DFT results

GaP [R-3m, No. 166] (+0.75% biaxial strain parallel to (0001)) was studied in HSE06@PBE, where its calculated VBM–CBM gap equals 1.51 eV. As measured, unstrained GaP (zinc blende, F-43m) has a band gap of 2.26 eV (indirect).
Within PBE, NbW2Ta [P4mm, No. 99] is found to have a calculated VBM–CBM gap of 0.00 eV.
WTiSi2 [P-6m2, No. 187] was studied in r²SCAN, where its calculated VBM–CBM gap equals 0.00 eV.
Bi4NI [P3m1, No. 156] was studied in rev-vdW-DF2, where its calculated VBM–CBM gap equals 0.00 eV.
PtPdAuIn [Pmm2, No. 25] (-0.5% biaxial strain parallel to (001)) was studied in PBEsol, where its calculated VBM–CBM gap equals 0.00 eV.
erniggliite (Tl2As2SnS6) was studied in r²SCAN, where its calculated VBM–CBM gap equals 1.32 eV. As measured, it has a band gap of 1.68 eV (powder, diffuse reflectance).
Within LDA (VWN), a sheet of Ge2SeTe is found to have a calculated VBM–CBM gap of 0.59 eV.
Within HSEsol, MgZn3S4 [P3m1, No. 156] is found to have a calculated VBM–CBM gap of 3.48 eV. As measured, Zn0.75Mg0.25S (alloy, P63mc) has a band gap of 3.95 eV (film, 300 K, optical transmission).